Computed values

When monoclinic V6O13 (space group C2/m, monoclinic) is calculated with rVV10, the net moment is 0.21 μB per atom.
We ran LAK on galaxite (MnAl2O4) (remark: in its own antiferromagnetic order) and found that its net moment is 0.00 μB per atom.
When hexagonal Cr2GaC (space group P63/mmc, hexagonal) is calculated with rVV10 (remark: in its own antiferromagnetic order), the net moment is 0.00 μB per atom.
We ran BEEF-vdW on orthorhombic TiOCl (space group Pmmn, orthorhombic) and found that its net moment is 0.33 μB per atom.
When tetragonal YNi2B2C (space group I4/mmm, tetragonal) is calculated with r2SCAN+D4, the net moment is 0.00 μB per atom.
We ran vdW-DF3-opt2 on monoclinic KYbSiS4 (space group P21, monoclinic) and found that its net moment is 0.13 μB per atom.
We ran DFT (r2SCAN) on orthorhombic Ba2YCu4O8 (space group Cmmm, orthorhombic) (remark: in its own antiferromagnetic order) and found that its net moment is 0.00 μB per atom.
We ran vdW-DF-cx on hexagonal Ce3Ga3Ge2O10S3 (space group P-62c, hexagonal) and found that its net moment is 0.14 μB per atom.
When CaMn2O4 marokite is calculated with PBE+U (remark: in its own antiferromagnetic order), the net moment is 0.00 μB per atom.
When Na2MnGe2Se6 (space group I4/mcm) is calculated with revTPSS (remark: in its own antiferromagnetic order), the net moment is 0.00 μB per atom.
We ran DFT (r2SCAN) on C14 ScFe2 (space group P63/mmc, hexagonal) and found that its net moment is 1.14 μB per atom. As measured, it has a net moment of 0.773 μB/atom (at 4 K, from magnetisation isotherms, on a powder).
We ran BLYP on rhombohedral CrBr3 (space group R-3, rhombohedral) (remark: it relaxed far from the starting structure) and found that its net moment is 0.75 μB per atom. Experimentally, it has a saturation moment per atom of 0.75 μB (layered rhombohedral, magnetization).